DFT results

Crystal	Symmetry	System	Theory	Remark	Result	observed
NiHfP	P-6m2	-	r²SCAN	-	density of states within about 0.4 eV of the Fermi energy 0.456 states/eV per atom	-
GaIn4P3Sb2	F222	-	r²SCAN	-	unit-cell edge length a 6.061 Å; unit cell dimension b 6.062 Å; length of lattice vector c 30.51 Å	-
In3MgSr	I-4m2	Pb_In defect (5-fold site), 1/15 substitution	vdW-DF-C09	-	density of states within about 0.4 eV of the Fermi energy 0.314 states/eV per atom	-
Ag3LiBr4	I-42m	neutral v_Li defect, 32-atom simulation cell, with respect to the elemental phases	r2SCAN-L	-	formation energy E_f 3.5 eV	-
CsI2Br	Pnma	(001) surface, 14.5 Å film	HSEsol	-	calculated lowest direct bandgap 2.924 eV	-
clinopyroxene MgGeO3	C2/c	Au_Mg defect (site 1 of 2), 1/8 substitution	DD-PBE0	doubtful	calculated widest band gap in the vicinity of the Fermi level 3.383 eV	undoped MgGeO3 (Pbca): optical gap 5.68 eV (polycrystal, 295 K, diffuse reflectance)
Zn4Pt5Sc	P4/mmm	(1 1 0)-oriented surface, 6.1-Å-thick slab	r2SCAN+SOC	doubtful: it includes the strain energy of another functional's geometry	surface energy per unit area 1.6 J/m2	-
V3Cr3Ge2	R32	-	HSEsol	-	calculated VBM–CBM gap 0.0 eV	-
InZnZr2	P4/mmm	(1 1 0)-oriented surface, 6.4-Å-thick slab	PBEsol	-	electron work function 3.8 eV	-
GaInTe3	Cc	(0 1 0)-oriented surface, 19.2-Å-thick slab	PBEsol	-	valence band maximum below the vacuum level 5.2 eV	-
NaBC	P63/mmc	Si substituting for B, 1 in 18	r²SCAN	-	energy of substitution 2.1 eV	-
Au14MnMg	P4/mmm	neutral Mg_Au defect (site 2 of 5), 32 atoms/cell	PBEsol+DMFT	-	largest lasting magnetic moment of any d shell in the paramagnetic regime 3.919 Bohr magnetons; highest instantaneous on-site magnetic moment of the d electrons 3.992 Bohr magnetons	-
MgZrSb	P4/nmm	-	SevenNet-0 (machine-learned potential)	without LO-TO splitting	maximum zone-center phonon frequency (no LO-TO splitting) 229 1/cm	-
CuIrSr2O6	I4/m	Mn_Cu defect, 1/5 substitution	HISS	not the ground state	net spin magnetization integrated over the cell 22 Bohr magnetons; largest single-site spin moment (m_max) 3.449 Bohr magnetons	-
RbK5As2	P3m1	(11-20) surface, 8.7 Å film	HSE06	doubtful: it includes the strain energy of another functional's geometry	surface energy per unit area 0.2 J/m2	-
GaCuNiSr	R3m	Zn_Cu defect, 1/8 substitution	PET-OMat-S (machine-learned potential)	-	energy of substitution -0.1 eV	-
Hg2MgO3	P1	-	rev-vdW-DF2	-	E_form -1.1 eV per atom	-
InRh2Fe	Fm-3m	(1 1 0)-oriented surface, 4.4-Å-thick slab	vdW-DF-cx	-	density of states within about 0.2 eV of the Fermi energy 0.657 states/eV per atom; spin polarization ratio near the Fermi energy -25.84 %; largest single-site spin moment (m_max) 3.256 Bohr magnetons	-
InNiRhZr	F-43m	-	LDA	-	density of states within about 0.4 eV of the Fermi energy 0.792 states/eV per atom	-
Au2Mg4Ca	P4_2/mnm	-	PBEsol	-	density of states within about 0.4 eV of the Fermi energy 0.413 states/eV per atom	-
Al7Ag2	P-31m	(11-20)-oriented surface, 10.2-Å-thick slab	r²SCAN	-	surface energy per unit area 1.0 J/m2	-
BaSrPtGe	R3m	(11-20) surface, 8.8 Å film	HSE06	-	density of states within about 0.2 eV of the Fermi energy 0.695 states/eV per atom	-
In2MgAs2	P6_3/mmc	(10-10)-oriented surface, 10.5-Å-thick slab	r²SCAN	-	surface energy per unit area 1.0 J/m2	-
In5N2AsSb2	Cm	-	PBEsol	-	calculated VBM–CBM gap 0.0 eV	-